First-principles data

NaCl-type RbBr, +2% biaxial strain in the (001) plane, other dimensions held | PBE0@PBE | calculated electronic band gap: 6.1 eV; vs measured: unstrained RbBr (rock salt, Fm-3m): band gap = 7.2 eV (mostly low-temperature values)
LuNi5 (space group P6/mmm), +1.12% shear strain between [0001] and [11-20] | DFT (PBE) | mean NN distance: 2.476 Å | shortest center-to-vertex distance in the Ni coordination polyhedron: 2.411 Å | longest Ni–X distance (X = first-shell neighbor): 2.433 Å
TiSi2O6 (space group C222), -3% biaxial strain in the (001) plane | PET-OMAD-S (machine-learned potential) | average volume per atom: 15 Å3/atom
ZnGeN2 (space group R3m), +1.6% biaxial strain in the (0001) plane | PET-OMAD-S (machine-learned potential) | average volume per atom: 12 Å3/atom; vs measured: unstrained ZnGeN2 (Pna21): volume = 11.40 Å³/atom (diffraction)
MoP (space group P63/mmc), started as NiAs type | DFT-LDA (remark: doubtful: it includes the strain energy of another functional's geometry) | relative total energy (P63/mmc phase taken as zero): 31.85 meV per atom
vacancy-ordered double perovskite K2PtBr6 | GLLB-SC | calculated electronic band gap: 2.1 eV
Rb2TaNbO6 (space group Fm-3m), on the lattice of K2TaNbO6 | GW (G₀W₀@PBE) | calculated E_g^dir: 2.681 eV
SrTiO3 (space group R3m) | DFT (PBE) (remark: doubtful) | birefringence Δn (n_e − n_o): -0.062; vs measured: SrTiO3 (phase not stated): size of the birefringence = 0.001 (single crystal, 99% 18O-substituted, ferroelectric, approximate low-temperature maximum, zero field, rotating analyzer)
CsGaS2-mC16 (space group C2/c), -0.5% uniaxial strain along [010] | HSE06@PBE | calculated electronic band gap: 4.0 eV
Pb3Ge5 (space group C222) | SevenNet-l3i5 (machine-learned potential) (remark: without LO-TO splitting) | maximum zone-center phonon frequency (no LO-TO splitting): 160 cm⁻¹
InAgO (space group Cmme), at 15 GPa | DFT (PBEsol) | density of states N(E) averaged over approximately E_F ± 0.4 eV: 0.153 states/eV per atom
InTe-II, -3.6% biaxial strain in the (001) plane | DFT (PBEsol) | density of states N(E) averaged over approximately E_F ± 0.2 eV: 0.348 states/eV per atom | total energy per atom referenced to zero strain: 26.34 meV per atom | mean biaxial stress (tension positive): -4.332 GPa
Na3GdBr6 (space group R3), +1.5% uniaxial strain along [0001], other dimensions held | HSEsol | max. atomic spin moment m_s: 6.870 Bohr magnetons
MnCl2 (space group C2/m), +2% uniaxial strain along [100], other dimensions held | rev-vdW-DF2 | magnetic moment per atom: 0.0 μB per atom
KBaI3 (space group P4/mbm) | PW91 | average volume per atom: 55 Å3/atom
K2Au4CdS4 (space group Ibam), +1% biaxial strain in the (010) plane | DFT (PBE) (remark: doubtful) | average electron effective mass: 0.50 m_0